Calculated properties

1. Ga$_2$Al$_3$P$_2$As$_3$ in R3m, +3% uniaxial strain parallel to [1$\bar{1}$00]: DFT-PBEsol volume 22 Å3/atom
2. RuNi in R$\bar{3}$m, under biaxial strain of +1.5% in the (0001) plane: DFT (r2SCAN) calculated E$_{gap}$ 0.0 eV
3. SnSeTe, 2D sheet: RPBE (remark: doubtful) work function 5.1 eV
4. As$_8$Te$_9$ in R$\bar{3}$m, under biaxial strain of -1.5% in the (0001) plane: PBE+D3(BJ) DOS within ~0.4 eV of E$_F$ 0.190 states/eV per atom, strain energy 3.559 meV atom⁻¹, mean in-plane normal stress in the tension-positive convention -1.416 GPa
5. FePtPdNi in P2/m, +4.5% uniaxial strain parallel to [100]: PET-OMat-S (machine-learned potential) strain energy 21.45 meV atom⁻¹, stress along the uniaxial loading direction (positive for tension) 11.58 GPa
6. Fe$_2$Co$_2$PtNi$_3$ in Pmm2: SevenNet-0 (machine-learned potential) lowest ω$_{opt}$(Γ) (< 0 if imaginary) 78.34 cm⁻¹
7. Ga in Cmce, +1% biaxial strain in the (100) plane: DFT-PBE (remark: doubtful: the k-mesh, or the interpolation on it, may be too coarse) strain energy 1.328 meV atom⁻¹, mean in-plane normal stress in the tension-positive convention 0.762 GPa
8. Pb$_2$SnTiO$_6$ in P4mm, under biaxial strain of -4.5% in the (001) plane: DFT-PBEsol volume 14 Å3/atom
9. Rb$_2$PtS$_2$ in Immm, (001) in-plane biaxial strain of +3%, no out-of-plane cell relaxation: DFT-PBE average nearest-neighbor distance 2.831 Å, smallest first-neighbour distance of sulfur 2.426 Å, largest S–ligand distance in the first coordination shell 2.426 Å
10. hcp lanthanum metal in P6$_3$/mmc, under biaxial strain of +0.8% in the (0001) plane: PET-OMat-S (machine-learned potential) strain energy 0.526 meV atom⁻¹, mean in-plane normal stress in the tension-positive convention 0.272 GPa
11. TiTaVSi$_6$ in P2, +2% uniaxial strain parallel to [010]: PET-MAD-S 1.6 (machine-learned potential) volume 14 Å3/atom
12. zirconium orthogermanate in I$\bar{4}$m2, under biaxial strain of +4.5% in the (110) plane: HSEsol calculated E$_{gap}$ 4.4 eV
13. zinc chromite in I4$_1$/amd: PET-OMat-S+D3(BJ) (machine-learned potential) (remark: doubtful) lowest ω$_{opt}$(Γ) (< 0 if imaginary) 179.9 cm⁻¹
14. Mn$_2$SeTe in P$\bar{6}$m2: DFT-PBE (remark: doubtful) formation enthalpy -0.2 eV atom⁻¹
15. Pd3Nb2Se8 in Pbam, at 6 GPa: DFT-PBEsol unit cell dimension a 10.01 Å, length of lattice vector b 14.61 Å, lattice constant c 3.457 Å, D$_{calc}$ 7.465 g/cm^3, average nearest-neighbor distance 2.448 Å, smallest first-neighbour distance of palladium 2.376 Å
16. MgAg$_2$In in Fm$\bar{3}$m: DFT-PBEsol DOS within ~0.2 eV of E$_F$ 0.217 states/eV per atom, average Fermi velocity 13.69 10⁵ m/s
17. Nb3CO2 in P-3m1, on the lattice of Nb3CN2: DFT-PBE DOS within ~0.2 eV of E$_F$ 0.398 states/eV per atom
18. anatase hafnium(IV) oxide: DFT-PBEsol calculated direct band gap 4.564 eV; vs experiment: HfO2 (monoclinic, P21/c): smallest direct gap = 5.61 eV (powder, 300 K, diffuse reflectance)
19. SnSi5 in P3m1, +2.4% biaxial strain in the (0001) plane, other dimensions held: PET-OMAD-S (machine-learned potential) strain energy 13.85 meV atom⁻¹, mean in-plane normal stress in the tension-positive convention 3.933 GPa
20. Al3PAsSb in Imm2: DFT-PBE D$_{calc}$ 3.467 g/cm^3, average nearest-neighbor distance 2.489 Å, unit cell dimension a 4.117 Å, length of lattice vector b 4.119 Å, lattice constant c 17.43 Å, mean Al-site bond distance (CN = 4) 2.523 Å
21. CoPd$_3$Si$_4$ in Pm, (001) in-plane biaxial strain of +2.4%, no out-of-plane cell relaxation: DFT-PBEsol average nearest-neighbor distance 2.375 Å, smallest first-neighbour distance of silicon 2.326 Å, largest Si–ligand distance in the first coordination shell 2.955 Å
22. LuCr4Al8 in I4/mmm, at 4 GPa: TPSS calculated E$_{gap}$ 0.0 eV
23. ZrSiC$_2$ in P6$_3$mc: PET-MAD-S 1.6+D3(BJ) (machine-learned potential) bulk modulus B 161 GPa
24. BiSbTe$_2$ in P3m1, under biaxial strain of -3.6% in the (0001) plane: PBE+D3(BJ) volume 31 Å3/atom
25. zinc telluride in F$\bar{4}$3m, under biaxial strain of +1.2% in the (001) plane: GW (G0W0@PBEsol) calculated E$_{gap}$ 1.8 eV; vs experiment: unstrained ZnTe (cubic, F-43m): band gap = 2.26 eV (300 K)
26. CaZrRh$_2$In$_{10}$ in Pmmm, -2.4% uniaxial strain parallel to [001]: DFT-PBE volume 23 Å3/atom
27. SnSi2O6 in C2, -1.5% uniaxial strain along [100]: DFT-PBEsol calculated direct band gap 3.527 eV
28. SnGeN$_2$ in R3m: DFT-PBE electron effective mass 0.30 m₀
29. SnPbSSe, 2D sheet, both in-plane lattice constants changed by +0.75%: HSE06@PBE calculated E$_{gap}$ 1.2 eV
30. cubic strontium tin oxide in Pm$\bar{3}$m: PET-OMAD-S (machine-learned potential) Voigt–Reuss–Hill shear modulus 91.79 GPa, aggregate Young's modulus Y (VRH) 229.4 GPa, elastic stiffness coefficient c$_{11}$ 302.1 GPa, elastic stiffness coefficient c$_{12}$ 78.11 GPa, elastic stiffness coefficient c$_{44}$ 80.34 GPa, Voigt-Reuss-Hill Poisson ratio ν$_{VRH}$ 0.250
31. CaCrSiO$_5$ in C2/c: PBE+U highest spin moment of any atom 2.200 μ_B
32. ZnCuSn$_2$O$_6$ in Cm: MACE-MPA-0+D3(BJ) (machine-learned potential) (remark: doubtful: it relaxed to a cell whose proportions differ from the given one's by over 8%) formation enthalpy -1.5 eV atom⁻¹